First-principles data

MACE-MPA-0 (machine-learned potential) predicts that a neutral Ni vacancy in CoNi3Si8 (Pm-3m) (24-atom cell, from the pure elements) has an energy of formation of 2.47 eV.
DFT-PBE predicts that TeSe (#123) (remark: doubtful: it includes the strain energy of another functional's geometry) has an enthalpy of mixing ΔH_mix with respect to pure Pm-3m tellurium and Pm-3m selenium of -8.020 meV/atom.
DFT-PBE gives a neutral In vacancy (site 2 of 2) in In2GaSb3 (P3m1) (24-atom cell, from the pure elements) (remark: doubtful: it includes the strain energy of another functional's geometry) an energy of formation of 1.76 eV.
DFT (LDA) gives P substituting for Te (next to 3 In) in InGaSeTe (P3m1) (12.5% P) a calculated energy gap between occupied and unoccupied states of 0.000 eV.
PET-OMat-S (machine-learned potential) predicts that NiAgIn3 (P3m1) has a GH of 25.86 GPa, a Young's modulus (Voigt–Reuss–Hill average) of 68.88 GPa, a single-crystal elastic constant C11 of 95.15 GPa, a single-crystal elastic constant C12 of 56.34 GPa, a single-crystal elastic constant C13 of 45.40 GPa and a single-crystal elastic constant C33 of 132.1 GPa.
As measured, bulk NaNO2 (Imm2) has an optical gap of 3.22 eV (77 K, optical absorption onset). DFT-r2SCAN predicts that the (110) surface of NaNO2 (sodium nitrite) (#44) (11.9 Å thick film) has a calculated direct band gap of 2.841 eV.
DFT-PBE gives the (101) defect stannite zinc indium selenide surface (15.7 Å thick film) a surface formation energy of 0.41 J/m2.
SCAN gives InAlAsSb (#160) (remark: doubtful: the gap is so narrow that the bands may be crossed or inverted) a calculated direct band gap of 0.143 eV.
DFT-PBE gives the (010) Sn3SiGe2C6 surface (#8) (5.1 Å thick film) a work function Φ of 4.81 eV.
WC predicts that the (100) surface of ferroselite (iron diselenide) (16.5 Å thick film) (remark: doubtful: it includes the strain energy of another functional's geometry) has a surface formation energy of 1.77 J/m2.
DFT-PBEsol gives the neutral C vacancy in cubic zirconium carbide (32-atom supercell, C-rich conditions) an energy of formation of 1.14 eV.
HSE06@PBE gives the (010) InAl3As4 surface (#8) (10.2 Å thick film) a calculated band gap Eg of 2.01 eV.
BLYP predicts that Cs4HFI2 (#65) has a GH of 4.27 GPa, a Young's modulus (Voigt–Reuss–Hill average) of 11.39 GPa and a max. Γ phonon freq. (computed cell) of 643.4 cm⁻¹.
r2SCAN+D3(BJ) predicts that InGa5Al4Sb10 (#6) (remark: doubtful: it includes the strain energy of another functional's geometry) has a mixing energy relative to Ga3Al2Sb5 and In3Al2Sb5 in the Cm structure of 4.393 meV/atom.
rev-vdW-DF2 gives Hf substituting for Ti in ZrTiSe3Te (Pm) (1 in 4) a density of states within about 0.4 eV of the Fermi energy of 0.346 states/eV per atom.
PET-OMat-S (machine-learned potential) predicts that CoNiCu (#156) has a mean atomic volume of 11.1 Å^3/atom.
As measured, ZrO2 (tetragonal, P42/nmc) has a smallest direct gap of 5.87 eV (film, nanostructure, 5 nm layers in Al2O3 nanolaminate, Al2O3 absorption subtracted, optical transmission and reflection). DFT (LDA) gives the (100) tetragonal zirconia surface (5.4 Å thick film) a calculated direct band gap of 2.510 eV.
PBEsol+D3 gives the (11-20) Mg2CdZnO4 surface (#156) (6.7 Å thick film) an ionization potential (IP) of 5.50 eV.
DFT-r2SCAN predicts that the (001) surface of rock-salt HfN (Fm-3m) (6.7 Å film) has a density of states within about 0.2 eV of the Fermi energy of 0.307 states/eV per atom.
Measurements on undoped Sr3Sc2Cu2O5S2 (I4/mmm) find an optical gap of 3.1 eV (at an unstated temperature). DFT-PBEsol predicts that the neutral Sr vacancy (12-fold site) in Sr3Sc2Cu2O5S2 (#139) (28 atoms/cell) has a calculated largest gap near EF of 2.208 eV and a calculated energy gap between occupied and unoccupied states of 0.000 eV.
DFT-PBEsol predicts that a neutral Se vacancy in a sheet of WSeTe (36-atom cell) has a distance between the outermost atomic planes of 3.705 Å, a mean outward NN displacement Δr around the defect of -0.073 Å and a largest atomic shift in the host crystal of 0.184 Å.
HSE06@PBE gives the (11-20) surface of MgCd2O3 (P3m1) (5.1 Å film) a calculated band gap Eg of 2.54 eV.
rev-vdW-DF2 predicts that a two-dimensional crystal of CrOCl (chromium(III) oxychloride) (#59) (layer count 2) has an ionization potential (IP) of 5.79 eV.
DFT (LDA) predicts that a slab model of the (11-20) surface of TiS (titanium monosulfide) (approximately 8 Å thick, with Se on the outermost S sites) has a density of states within about 0.2 eV of the Fermi energy of 1.011 states/eV per atom, a spin polarisation near the Fermi level of 21.36 % and a maximum site-projected spin moment of 0.541 μ_B.